## ilmenite LiNbO3
MACE-MPA-0 (machine-learned potential) results
volume: 12 Å³/atom
measured: volume 11.26 Å³/atom (diffraction)

## Co2NiAg3 [P3m1]
PBEsol results
volume: 14 Å³/atom

## rhombohedral Co5 Pd3 [R3m], at a pressure of 10 GPa
PBEsol results
volume: 12 Å³/atom

## tetragonal Cr1 Fe2 N1 Zn1 [P4/mmm]
SevenNet-0 (machine-learned potential) results
elastic stiffness coefficient c44: 35.48 GPa
Poisson's ratio (Voigt–Reuss–Hill average): 0.387
isotropic aggregate V_P: 6.117 km/s
transverse acoustic velocity v_T in polycrystalline form: 2.623 km/s
Debye temperature from elastic wave velocities: 399.3 K

## rhombohedral Pd2 Te3 [R-3m]
LAK results
remark: doubtful: it includes the strain energy of another functional's geometry
formation energy from the elements: -0.2 eV per atom

## CaC2 [P-1]
PBEsol results
remark: without LO-TO splitting
highest optical phonon frequency at Γ: 1863 1/cm
measured: CaC2 (I4/mmm): highest zone-centre phonon 1858 cm⁻¹ (Raman)

## orthorhombic Pb1 Pu1 [Cmmm]
PBEsol results
remark: doubtful
formation energy from the elements: -0.4 eV per atom

## monoclinic Pt2 Se3 Ta1 Te3 [Cm], at a pressure of 2 GPa
r2SCAN+D3(BJ) results
volume: 23 Å³/atom

## triclinic In2 O11 Si3 Sn1 [P1]
MACE-MPA-0+D3(BJ) (machine-learned potential) results
bulk elastic modulus: 78 GPa

## tetragonal Al1 Nb2 V3 [P4/mmm]
optB88-vdW results
computed electronic band gap: 0.0 eV

## TlSe-type In0.5Ga0.5Te
HSE12 results
computed electronic band gap: 0.4 eV

## trigonal Mn4 Nb1 Ti1 [P-3m1]
AM05 results
remark: doubtful: it includes the strain energy of another functional's geometry
formation energy from the elements: -0.3 eV per atom